Calculated properties

DFT (PBE) predicts that Tm2Pd4SnSb (space group R-3m, #166) has a formation energy of -0.87 eV per atom.
r2SCAN+U+rVV10 gives BiMnF6 (space group P42/m, #84) a formation energy of -2.66 eV per atom.
DFT (r2SCAN) predicts that KSr2BiTe4 (space group P4/mmm) has a formation energy of -1.24 eV per atom.
DFT (r2SCAN) gives AgIn5S8 (space group F-43m, #216) a formation energy of -0.73 eV per atom.
r2SCAN+U predicts that calcite-type chromium borate has a formation energy of -2.55 eV per atom.
hybrid DFT (HSE06) gives NaBiTi2O6 (space group R3) a formation energy of -2.49 eV per atom.
DFT (r2SCAN) predicts that ScRh2Sn (space group Fm-3m, #225) has a formation energy of -0.92 eV per atom.
DFT (PBE) gives Pa3USb5 (space group P63/mcm) a formation energy of -0.48 eV per atom.
r2SCAN+rVV10 predicts that Cs7Ag2Cl10 (space group I-4m2, #119) has a formation energy of -1.84 eV per atom.
DFT (r2SCAN) predicts that RbCuSb2Te4 (space group Cmcm, #63) has a formation energy of -0.33 eV per atom.
DFT (r2SCAN) gives RbBF4 (space group I-4) a formation energy of -3.23 eV per atom. Experimentally, RbBF4 (Pnma) has a formation enthalpy of -1880 kJ/mol.
DFT (r2SCAN) predicts that Pa(BH4)4 (space group I-42m, #121) has a formation energy of -0.17 eV per atom.
DFT (PBE) predicts that w-boron nitride has a formation energy of -1.16 eV per atom. Experiment gives it a formation enthalpy of -263.2 kJ/mol (powder, 298.15 K, fluorine bomb calorimetry).
DFT (r2SCAN) predicts that CuCl (space group P3) (no spin) has a formation energy of -0.52 eV per atom. In the lab, CuCl (F-43m) shows a formation enthalpy of -32.5 kcal/mol (298 K).
r2SCAN+U gives α-FeSO4 (space group Cmcm) a formation energy of -1.64 eV per atom. As measured, it has a formation enthalpy of -932 kJ/mol (powder, 298.15 K, enthalpy of solution).
DFT (PBEsol) predicts that LiAc2TaO6 (space group P21/c, #14) has a formation energy of -3.18 eV per atom.
DFT (r2SCAN) predicts that RbNaMn2N2 (space group P4/nmm) has a formation energy of -0.31 eV per atom.
r2SCAN+rVV10 predicts that Ag2TiBr6 (space group R-3, #148) has a formation energy of -0.91 eV per atom.
DFT (PBE) predicts that YSc2Ni (space group Pnma, #62) has a formation energy of -0.26 eV per atom.
DFT (r2SCAN) predicts that ReGaGe (space group P4/nmm, #129) has a formation energy of -0.04 eV per atom.
DFT (r2SCAN) gives ZnBe4S5 (space group I-4, #82) a formation energy of -1.16 eV per atom.
r2SCAN+rVV10 predicts that V2OCl2 (space group I4/mmm) has a formation energy of -1.75 eV per atom.
DFT (r2SCAN) gives tantalum oxide dichloride (TaOCl2) (space group C2/m, #12) a formation energy of -2.11 eV per atom. In experiments on TaOCl2 (phase not stated), the formation enthalpy is -188 kcal/mol (298 K).
r2SCAN+rVV10 predicts that CaCoSi (space group P4/nmm, #129) has a formation energy of -0.47 eV per atom.
r2SCAN+rVV10 gives tungsten dioxydibromide (WO2Br2) (space group Fmm2, #42) a formation energy of -1.56 eV per atom. As measured, WO2Br2 (phase not stated) has a formation enthalpy of -170.3 kcal/mol (298 K).
DFT (r2SCAN) predicts that CaRhSi (space group P213, #198) has a formation energy of -0.78 eV per atom.
r2SCAN+U predicts that KVTcO5 (space group C2/c) has a formation energy of -2.17 eV per atom.
r2SCAN+rVV10 gives Be2SbO2 (space group P21/c, #14) a formation energy of -2.25 eV per atom.
DFT (r2SCAN) gives LaIrO3 (space group Cmcm, #63) a formation energy of -2.21 eV per atom.
DFT (r2SCAN) gives germanium difluoride (GeF2) (space group P212121, #19) a formation energy of -2.18 eV per atom. Experimentally, it has a formation enthalpy of -157.3 kcal/mol (single crystal, 298 K, fluorine bomb calorimetry).
r2SCANh predicts that cubic rubidium selenide has a formation energy of -1.28 eV per atom.
r2SCAN+rVV10 gives Li4CrSe2Br3 (space group P-3m1, #164) a formation energy of -1.48 eV per atom.